orthorhombic Zr3HfO8 (space group Amm2, orthorhombic), niobium replacing zirconium (Nb(Zr)) (site 2 of 2), on 1 of 6 sublattice sites | r²SCAN | length of lattice vector a: 3.592 Å | unit-cell parameter b: 7.179 Å | cell parameter along the c axis: 10.36 Å | average distance from the impurity site to the 4 nearest atoms: 2.002 Å | atomic volume change ΔΩ/Ω_0: -0.762 %
monoclinic AlGaIn2Sb4 (space group Pm, monoclinic) | GGA-PBE | length of lattice vector a: 7.861 Å | unit-cell parameter b: 4.551 Å | cell parameter along the c axis: 7.882 Å
orthorhombic germanium monosulfide | rev-vdW-DF2 | length of lattice vector a: 10.55 Å | unit-cell parameter b: 3.669 Å | cell parameter along the c axis: 4.304 Å | ρ: 4.174 g/cm3 | average nearest-neighbor distance: 2.455 Å | mean interlayer d-spacing: 5.274 Å [experiment: a = 10.481, b = 3.646, c = 4.299 Å (diffraction, on the paper's own axes), density 4.24 g/cm³ (orthorhombic)]
orthorhombic MoZrS4 (space group Pmma, orthorhombic), bromine replacing sulfur (Br(S)) (next to 2 Mo and 1 Zr), dopant: Br, 12.5% | PBE+D3(BJ) | length of lattice vector a: 12.08 Å | unit-cell parameter b: 3.338 Å | cell parameter along the c axis: 5.860 Å | average distance from the impurity site to the 3 nearest atoms: 2.662 Å | atomic volume change ΔΩ/Ω_0: 3.308 %
rock-salt zinc oxide (space group Fm-3m, cubic) | r²SCAN | length of lattice vector a: 4.277 Å [experiment: a = 4.275 Å (rocksalt, powder, 298 K, quenched to 1 bar, X-ray diffraction)]
monoclinic Ta2InLuO8 (space group P2, monoclinic), scandium replacing lutetium (Sc(Lu)), on 1 of 4 sublattice sites | r²SCAN | length of lattice vector a: 4.905 Å | unit-cell parameter b: 5.759 Å | cell parameter along the c axis: 5.174 Å | average distance from the impurity site to the 6 nearest atoms: 2.136 Å | atomic volume change ΔΩ/Ω_0: -0.828 %
trigonal Al2NbTi3C2 (space group P3m1, trigonal) | GGA-PBE | length of lattice vector a: 3.070 Å | cell parameter along the c axis: 13.85 Å
cubic ZnCd3S4 (space group P-43m, cubic), indium replacing cadmium (In(Cd)), on 1 of 12 sublattice sites | LDA | length of lattice vector a: 5.678 Å | average distance from the impurity site to the 4 nearest atoms: 2.507 Å | atomic volume change ΔΩ/Ω_0: 1.208 %
HfMoCN (space group P3m1) | LDA | length of lattice vector a: 2.950 Å | cell parameter along the c axis: 5.695 Å | ρ: 11.63 g/cm3 | average nearest-neighbor distance: 2.184 Å | separation of the closest pair of atoms: 2.145 Å
trigonal Ge2Sb2Se5 (space group P-3m1, trigonal) | rev-vdW-DF2 | length of lattice vector a: 4.027 Å | cell parameter along the c axis: 16.12 Å | ρ: 5.749 g/cm3 | average nearest-neighbor distance: 2.812 Å | mean interlayer d-spacing: 16.12 Å
monoclinic yttrium niobate (YNbO4) (space group P2/c, monoclinic) | GGA-PBEsol | length of lattice vector a: 5.090 Å | unit-cell parameter b: 5.396 Å | cell parameter along the c axis: 5.283 Å
trigonal In4TeSe2S (space group P3m1, trigonal), arsenic replacing selenium (As(Se)) (site 2 of 2), dopant: As, 12.5% | PBE+D3(BJ) | length of lattice vector a: 4.077 Å | cell parameter along the c axis: 16.59 Å | average distance from the impurity site to the 3 nearest atoms: 2.606 Å | atomic volume change ΔΩ/Ω_0: 0.071 %
SnHfS4, 2D sheet | GGA-PBEsol | length of lattice vector a: 3.613 Å | unit-cell parameter b: 6.343 Å | average nearest-neighbor distance: 2.540 Å | thickness between the outermost atoms: 2.924 Å | average distance from S to its 3 nearest neighbors: 2.559 Å
monoclinic VMo3S7Se (space group Cm, monoclinic) | PBE+D3(BJ) | length of lattice vector a: 24.59 Å | unit-cell parameter b: 3.164 Å | cell parameter along the c axis: 5.481 Å
tetragonal WTaTi2N2 (space group P4mm, tetragonal) | GGA-PBEsol | length of lattice vector a: 3.052 Å | cell parameter along the c axis: 7.750 Å | ρ: 11.24 g/cm3 | average nearest-neighbor distance: 2.143 Å | separation of the closest pair of atoms: 2.079 Å
orthorhombic Ni2ThB2C (space group Fmmm, orthorhombic) | r²SCAN | length of lattice vector a: 5.209 Å | unit-cell parameter b: 5.218 Å | cell parameter along the c axis: 10.11 Å | ρ: 9.256 g/cm3 | average nearest-neighbor distance: 1.891 Å | average distance from Th to its 4 nearest neighbors: 2.607 Å
YCo2Ge2 (space group I4/mmm), In substituting for Ge, 1 in 10 | GGA-PBEsol | length of lattice vector a: 3.931 Å | cell parameter along the c axis: 10.10 Å | average distance from the impurity site to the 5 nearest atoms: 2.503 Å | atomic volume change ΔΩ/Ω_0: 2.308 %
CuAu-ordered Ga2PAs (space group P-4m2, tetragonal), mercury replacing gallium (Hg(Ga)), dopant: Hg, 5% | r²SCAN | length of lattice vector a: 3.940 Å | cell parameter along the c axis: 5.577 Å | average distance from the impurity site to the 4 nearest atoms: 2.543 Å | atomic volume change ΔΩ/Ω_0: 0.890 %
monoclinic PtTiSi2 (space group Pm, monoclinic) | GGA-PBEsol | length of lattice vector a: 5.592 Å | unit-cell parameter b: 3.375 Å | cell parameter along the c axis: 12.86 Å
hcp strontium (space group P63/mmc, hexagonal) | GGA-PBEsol | length of lattice vector a: 4.175 Å | cell parameter along the c axis: 6.924 Å | ρ: 2.784 g/cm3 | average nearest-neighbor distance: 4.175 Å | separation of the closest pair of atoms: 4.175 Å [experiment: a = 4.32, c = 7.06 Å (β, hcp), density 2.543 g/cm³ (hcp, 688 K)]
monoclinic Bi2Sb2Se3Te3 (space group Cm, monoclinic) | GGA-PBE | length of lattice vector a: 21.27 Å | unit-cell parameter b: 4.258 Å | cell parameter along the c axis: 7.371 Å | ρ: 6.418 g/cm3 | average nearest-neighbor distance: 2.935 Å | ∠(a, c) of the conventional cell: 96.79 deg
orthorhombic IrTiO4 (space group Cmmm, orthorhombic), hydrogen replacing oxygen (H(O)) (next to 2 Ir and 1 Ti), on 1 of 16 sublattice sites | r²SCAN | length of lattice vector a: 6.458 Å | unit-cell parameter b: 6.494 Å | cell parameter along the c axis: 3.020 Å | average distance from the impurity site to the 3 nearest atoms: 1.944 Å | atomic volume change ΔΩ/Ω_0: -0.409 %
PbSn (space group F-43m) | GGA-PBE | length of lattice vector a: 6.867 Å
Ti2NbMoN4 (space group P-3m1), Sb substituting for Mo, 1 in 4 | r²SCAN | length of lattice vector a: 2.914 Å | cell parameter along the c axis: 11.25 Å | average distance from the impurity site to the 6 nearest atoms: 2.356 Å | atomic volume change ΔΩ/Ω_0: 2.472 %
monoclinic Pt3Ru5 (space group C2, monoclinic), gold replacing platinum (Au(Pt)) (site 1 of 2), dopant: Au, 16.7% | GGA-PBEsol | length of lattice vector a: 9.180 Å | unit-cell parameter b: 4.714 Å | cell parameter along the c axis: 5.464 Å | average distance from the impurity site to the 12 nearest atoms: 2.749 Å | atomic volume change ΔΩ/Ω_0: 0.825 %
rhombohedral aluminum nitride (AlN) (space group R3m, rhombohedral), silicon replacing aluminum (Si(Al)), +2.25% (111) epitaxial strain, dopant fraction 1/16 | GGA-PBEsol | length of lattice vector a: 3.165 Å | cell parameter along the c axis: 7.478 Å | average distance from the impurity site to the 4 nearest atoms: 1.803 Å | atomic volume change ΔΩ/Ω_0: -0.562 %
trigonal Zn2SrAsSb (space group P3m1, trigonal) | GGA-PBEsol | length of lattice vector a: 4.335 Å | cell parameter along the c axis: 7.418 Å | ρ: 5.708 g/cm3 | average nearest-neighbor distance: 2.706 Å | separation of the closest pair of atoms: 2.584 Å
tetragonal Hg2Cd3Te5 (space group I-4m2, tetragonal), arsenic replacing tellurium (As(Te)) (next to 4 Cd), dopant: As, 20% | GGA-PBE | length of lattice vector a: 4.586 Å | cell parameter along the c axis: 33.12 Å | average distance from the impurity site to the 4 nearest atoms: 2.676 Å | atomic volume change ΔΩ/Ω_0: -4.636 %
tetragonal ScNaK2F6 (space group P4/mmm, tetragonal) | GGA-PBE | length of lattice vector a: 6.134 Å | cell parameter along the c axis: 4.279 Å | ρ: 2.683 g/cm3 | average nearest-neighbor distance: 2.245 Å | average distance from K to its 12 nearest neighbors: 3.057 Å
TaNbAsP (space group Imm2) | GGA-PBEsol | length of lattice vector a: 3.346 Å | unit-cell parameter b: 3.404 Å | cell parameter along the c axis: 11.44 Å
trigonal AlAgCo (space group P3m1, trigonal), lithium replacing silver (Li(Ag)), on 1 of 9 sublattice sites | GGA-PBEsol | length of lattice vector a: 2.749 Å | cell parameter along the c axis: 6.295 Å | average distance from the impurity site to the 12 nearest atoms: 2.769 Å | atomic volume change ΔΩ/Ω_0: -0.757 %
ZrTiC2 (space group R-3m) | GGA-PBE | length of lattice vector a: 3.212 Å | cell parameter along the c axis: 15.64 Å | ρ: 5.816 g/cm3 | average nearest-neighbor distance: 2.244 Å | separation of the closest pair of atoms: 2.220 Å